With PBEsol, we obtain for BaPbZr₂O₆ (#25) (uniaxial strain ε = +0.8% along [001]) (remark: doubtful) a directional harmonic mean hole mass ⟨1/mh*⟩⁻¹ of 1.743 m_0.
Calculations on KLiTa2O6 (Cmmm) with SevenNet-l3i5 (machine-learned potential) yield a cell volume per atom of 12.7 Å³ per atom.
With PET-MAD-S 1.6 (machine-learned potential), we obtain for MoSi2-type Hf₂Cu (#139) an enthalpy of formation of -0.15 eV/atom.
Experimentally, Au (Fm-3m) has a shear modulus of 27 GPa. Experimentally, Au (fcc, Fm-3m) has a Young's modulus of 81 GPa. Calculations on dhcp gold with EAM (force field) yield a polycrystalline shear modulus in the Voigt-Reuss-Hill approximation of 27.98 GPa, a polycrystalline Young's modulus (Hill) of 79.49 GPa, a C11 of 210.0 GPa, a C12 of 155.7 GPa, a C13 of 135.4 GPa and a C33 of 223.9 GPa.
Calculations on SnSi₂C₃ (#156) with PW91 yield a theoretical band gap Eg of 0.72 eV.
Calculations on GeBiSb₃S₇ (#156) with rVV10 yield a lowest zone-center optical phonon frequency (negative if imaginary) of -50.97 cm^-1.
Calculations on La₂Ni₂GaAs (#44) ((001) biaxial strain, ε = +1.5%) with PBEsol yield a density of states N(E) averaged over approximately EF ± 0.2 eV of 0.648 states/eV per atom, a strain energy per atom of 2.622 meV/atom and a mean in-plane stress σ∥ (positive = tensile) of 1.543 GPa.
In experiments on ScN (Fm-3m), the static permittivity is 29.5 (film, spectroscopic ellipsometry). With PBEsol, we obtain for zinc-blende scandium nitride (#216) a static dielectric constant ε0 of 13.2.
With r2SCAN, we obtain for CaMg2Mn2O7 (Cmc21) a largest single-site spin moment (m_max) of 2.890 μB.
With MACE-MPA-0 (machine-learned potential), we obtain for ordered InP₀.₅Sb₀.₅ (#156) an enthalpy of formation of -0.13 eV/atom.
With PBE, we obtain for BaSrDyTaO₆ (#216) a cell volume per atom of 15.3 Å³ per atom.
Calculations on BiSbTe₃ (#26) ((001) biaxial strain, ε = +0.8%) with PET-OMAD-S+D3(BJ) (machine-learned potential) yield a strain energy per atom of 0.780 meV/atom and a mean in-plane stress σ∥ (positive = tensile) of 0.514 GPa.
With PBEsol, we obtain for ZnN₂O₆ (#205) (uniaxial strain ε = +1.5% along [111]) an average electron effective mass of 6.08 m_0.
Calculations on ordered Ge₀.₁₂₅Si₀.₈₇₅ (#156) with HSE06 yield a theoretical minimum direct band gap of 1.535 eV.
Calculations on ordered In₀.₅Al₀.₅Sb (#160) (uniaxial strain ε = -1% along [0001]) with PBE yield a cell volume per atom of 32.9 Å³ per atom.
With rev-vdW-DF2, we obtain for Ge₆SiC₃ (#160) an a-axis length of 3.120 Å, a unit cell dimension c of 57.24 Å, a density ρ of 5.162 g/cc and an average nearest-neighbor distance ⟨dNN⟩ of 2.067 Å.
Calculations on CaCo₂O₄ (#227) with PBE+rVV10L+U (remark: doubtful: it includes the strain energy of another functional's geometry) yield a structural energy difference relative to the Pnma form of 73.77 meV/atom.
With optB88-vdW, we obtain for ordered Si₀.₅Ge₀.₅ (#187) a cell volume per atom of 22.1 Å³ per atom.
In the lab, unstrained Cu2ZnSnSe4 (tetragonal (kesterite or stannite), I-4) shows a band gap of 0.95 eV (300 K, spectroscopic ellipsometry). Calculations on kesterite-type CZTSe (uniaxial strain ε = -4.5% along [001]) with PBE+D3(BJ) yield a theoretical band gap Eg of 0.00 eV.
With PBE+D3(BJ), we obtain for Al₂BiBr (#8) an enthalpy of formation of -0.12 eV/atom.
With PBEsol, we obtain for ordered In₀.₅Ga₀.₅N (#156) an a-axis length of 3.354 Å, a unit cell dimension c of 5.501 Å, a density ρ of 6.587 g/cc, an average nearest-neighbor distance ⟨dNN⟩ of 1.993 Å, a shortest In–X distance (X in the first shell) of 2.103 Å and a maximum distance from In to its first-shell neighbors of 2.171 Å.
Calculations on Ga4Al2SbPAs4 (C2) (+2% biaxial strain in the (001) plane, other dimensions held) with GFN1-xTB (tight binding) yield a strain energy per atom of 7.547 meV/atom and a mean in-plane stress σ∥ (positive = tensile) of 2.429 GPa.
With PBEsol, we obtain for VCoSi (#38) a maximum distance from Co to its first-shell neighbors of 2.716 Å.
Calculations on Sn3S2Se4 (P3m1) with HSE06@PBE yield a theoretical band gap Eg of 1.29 eV.
With rigid-ion Morse (force field), we obtain for Si₂GeO₆ (#21) (+2.4% axial strain along [100] at fixed cross-section) a strain energy per atom of 4.938 meV/atom and a uniaxial stress σ (positive in tension) of 4.388 GPa.
With PBE, we obtain for a two-dimensional structure of tantalum disulfide (TaS₂) (biaxial strain ε∥ = +1%) an average nearest-neighbor distance ⟨dNN⟩ of 2.488 Å, a z_max − z_min of the atomic positions of 3.039 Å, a shortest Ta–X distance (X in the first shell) of 2.488 Å and a maximum distance from Ta to its first-shell neighbors of 2.488 Å.
Calculations on Pb₉Si (#160) with PBEsol yield a density ρ of 8.095 g/cc, an average nearest-neighbor distance ⟨dNN⟩ of 2.895 Å, an a-axis length of 4.781 Å, a unit cell dimension c of 58.85 Å and an avg. NN distance at the Pb site (4 neighbors) of 2.953 Å.
Calculations on Hf3Nb3CN5 (P3m1) with PET-OMat-S (machine-learned potential) yield a lowest zone-center optical phonon frequency (negative if imaginary) of 67.68 cm^-1.
Calculations on Rb2MnF6 (Fm-3m) with HSE06 yield a largest single-site spin moment (m_max) of 2.892 μB.
With PBEsol, we obtain for L12 Fe3Pd (Pm-3m) a magnetization M of 2.09 μB/atom.
With PBEsol, we obtain for Fe₃Co₂ (#69) ((100) biaxial strain, ε = +1%) a maximum distance from Fe to its first-shell neighbors of 2.440 Å and an out-of-plane strain normal to (100) of -1.215 %.
With PBE, we obtain for Sr₂IrNiO₆ (#87) (4 GPa) a density of states at the Fermi energy of 0.141 states/eV per atom and a largest single-site spin moment (m_max) of 1.665 μB.